Calculated properties

r2SCAN gives Pd substituting for Au (next to 3 Au) in Ba2Au3Ge (Pmm2) (4.17% Pd) a DOS within ~0.4 eV of EF of 0.493 states/eV per atom. HSE06 gives AlAuTi (P63/mmc) (remark: doubtful: it includes the strain energy of another functional's geometry) an E_form of -0.52 eV atom⁻¹. PBEsol predicts that the GaAuNi2(001) surface (Pmma) (12.3 Å slab) has a calculated energy gap of 0.00 eV. PBEsol predicts that a neutral missing Cr atom (V_Cr) (site 3 of 3) in Cr3Ti3CN5 (P3m1) (48-atom host supercell) (remark: not the ground state) has a DOS within ~0.4 eV of EF of 0.547 states/eV per atom, a spin polarization ratio near the Fermi energy of 28.24 %, a total spin magnetic moment of the cell of 15.51 μ_B and a max. atomic spin moment ms of 1.990 μ_B. r2SCAN predicts that Zn6Ag2Ir (C2/m) has a DOS within ~0.4 eV of EF of 0.249 states/eV per atom. SevenNet-0 (machine-learned potential) gives ReKCl6 (Fm-3m) an E_form of -1.05 eV atom⁻¹. optB88-vdW predicts that a neutral Bi-on-Ga antisite defect (Bi_Ga) in BiGaZn (F-43m) (24-atom host supercell, chemical potentials taken from the elemental phases) (remark: doubtful) has a ΔEf of 0.62 eV. SG4 predicts that the GaAg2AuLa4(10-10) surface (R-3m) (4.6 Å slab) has an electron work function of 2.69 eV. r2SCAN+SOC predicts that the SnRhSr(100) surface (P4/nmm) (6.7 Å slab) (remark: doubtful: it includes the strain energy of another functional's geometry) has a surface energy per unit area of 0.73 J/m^2. HSE06 gives the CuZr4C2N(11-20) surface (R-3m) (8.2 Å slab) a calculated energy gap of 0.00 eV. PBEsol predicts that Rh2LaP2 (P4/nmm) has a calculated energy gap of 0.00 eV. MACE-MPA-0 (machine-learned potential) predicts that Sn2GaInSr3 (Imm2) has a cell volume per atom of 32.7 Å3/atom. MACE-MPA-0 (machine-learned potential) predicts that a Zr atom occupying an Al lattice site (Zr_Al) (site 1 of 2) in D022 Al3Nb (I4/mmm) (sublattice concentration 1/27) has a substitution energy of 1.36 eV. MS-B86bl gives Rh3Si (I4/mcm) a DOS within ~0.4 eV of EF of 0.779 states/eV per atom. LDA gives the BaSbAsO6(11-20) surface (P312) (10.3 Å slab) an electron affinity χ of 4.43 eV. HSE06 predicts that the double perovskite NbHoBa2O6(110) surface (5.9 Å slab) has a max. atomic spin moment ms of 3.911 μ_B. r2SCAN predicts that the Ga3Re(100) surface (P42/mnm) (6.5 Å slab) (remark: doubtful: it includes the strain energy of another functional's geometry) has a surface energy per unit area of 1.78 J/m^2. optB88-vdW gives a neutral missing Pt atom (V_Pt) (4-fold site) in CuPt3Y2Ge4 (P-4m2) (30-atom host supercell) a DOS within ~0.4 eV of EF of 0.434 states/eV per atom. MACE-MPA-0 (machine-learned potential) gives Ga (Cmcm) a cell volume per atom of 19.1 Å3/atom. In the lab, it shows a volume of 18.68 Å³/atom (257 K, diffraction). GW (G₀W₀@r2SCAN) predicts that HfY2MgO6 (R3) has a calculated widest band gap in the vicinity of the Fermi level of 6.571 eV and a calculated energy separation between the highest filled and lowest empty states of 6.571 eV. LDA gives a neutral missing Ga atom (V_Ga) in AlGaAsSb (P3m1) (36-atom host supercell, chemical potentials taken from the elemental phases) (remark: doubtful: it includes the strain energy of another functional's geometry) a ΔEf of 2.90 eV. PBEsol gives Ga2Ti2Hf (P4/mbm) a bulk modulus of 130 GPa. PBEsol gives Sc6SeS5 (C2/m) a DOS within ~0.4 eV of EF of 0.504 states/eV per atom, a G_Hill of 55.25 GPa, a VRH Young's modulus of 141.0 GPa, a polycrystalline Poisson's ratio ν (Hill average) of 0.276, a polycrystalline longitudinal elastic wave velocity vl of 6.661 km s⁻¹ and a polycrystalline transverse sound velocity of 3.704 km s⁻¹. SCAN+rVV10 gives the neutral Sn self-interstitial (Sn_i) in SnNiMg14 (Amm2) (32-atom host supercell, chemical potentials taken from the elemental phases) (remark: doubtful: it includes the strain energy of another functional's geometry) a ΔEf of -0.54 eV. r2SCAN predicts that the Al4PtIr3(110) surface (P4/mmm) (6.2 Å slab) has a surface energy per unit area of 2.21 J/m^2. MS2 gives a neutral In-on-Al antisite (site 2 of 2) in ScIn2Al2N5 (Cm) (30-atom cell, from the pure elements) (remark: doubtful: it includes the strain energy of another functional's geometry) a ΔEf of 2.95 eV. HSE06 gives Rb substituting for K in KCuO (I4/mmm) (1 in 12) a calculated widest band gap in the vicinity of the Fermi level of 2.921 eV and a calculated energy separation between the highest filled and lowest empty states of 2.921 eV. HSE06 gives AlInCu2Pt2Ti2 (P-4m2) a DOS within ~0.4 eV of EF of 0.276 states/eV per atom. HSE06@PBE predicts that the (010) surface of SrSO3 (P21/m) (7.9 Å film) has an electron affinity χ of 1.41 eV. r2SCAN predicts that Cu2Al3 (Fmmm) has a DOS within ~0.4 eV of EF of 0.323 states/eV per atom. HSE06 predicts that the neutral Sc self-interstitial (Sc_i) in ScAsTe (P4/nmm) (24-atom host supercell, chemical potentials taken from the elemental phases) (remark: doubtful: it includes the strain energy of another functional's geometry) has a ΔEf of -0.44 eV. optB86b-vdW gives the CoRuMgGe(110) surface (F-43m) (18.8 Å slab) an electron work function of 4.44 eV.